With rev-vdW-DF2, we obtain for aluminum monotelluride (Fm-3m) a V/N of 25 Å³ per atom.
With DFT (PBEsol), we obtain for GaO (Immm) (+3% biaxial strain in the (001) plane) a calculated band gap Eg of 1.4 eV.
With HSE06 hybrid DFT, we obtain for SnPb3C2Ge2 (Pmm2) (-1.6% isotropic strain within the (001) plane) a calculated band gap Eg of 0.0 eV.
With HSE06 hybrid DFT, we obtain for Pt8B3C (P4/mmm) a DOS near EF (about ±0.4 eV) of 0.249 states/eV per atom.
When ZrS2 (P-3m1) is measured, the highest zone-centre phonon is 335 cm⁻¹ (Raman at room temperature). Calculations on ZrS2 (Fd-3m) with HSE06 hybrid DFT (remark: without LO-TO splitting) yield a maximum zone-center phonon frequency (no LO-TO splitting) of 333 cm^-1.
Calculations on BaMg2SbBi (P3m1) (cell parameters taken from SrMg2SbBi) with PBEsol0 yield a calculated minimum direct band gap of 2.316 eV.
Calculations on ScAgTe2 (P-421m) with RS-DDH yield a calculated band gap Eg of 0.8 eV.
With SevenNet-l3i5 (machine-learned potential), we obtain for Ta2W2Mo (I4mm) (+1% uniaxial deformation along [100]) (remark: without LO-TO splitting) a maximum zone-center phonon frequency (no LO-TO splitting) of 203 cm^-1.
When unstrained YCuO2 (phase not stated) is measured, the optical gap is 3.5 eV. With HSE06 hybrid DFT, we obtain for hexagonal delafossite YCuO2 (-0.8% uniaxial deformation along [0001]) a calculated band gap Eg of 3.9 eV.
With r2SCAN meta-GGA, we obtain for Sr2RuHgO6 (C2/m) (on the lattice of Sr2RuZnO6) a net spin moment of 0.2 Bohr magnetons per atom.
With r2SCAN meta-GGA, we obtain for BeSnP2 (I-42d) a unit-cell parameter a of 5.407 Å, a c-axis length of 10.88 Å, a crystal density of 3.962 g/cm^3 and an average distance from each atom to its closest neighbor of 2.278 Å.
With HSE06 hybrid DFT, we obtain for V2BC (Amm2) a lowest q = 0 optical phonon frequency ν_opt (minus sign if imaginary) of 272.2 cm^-1.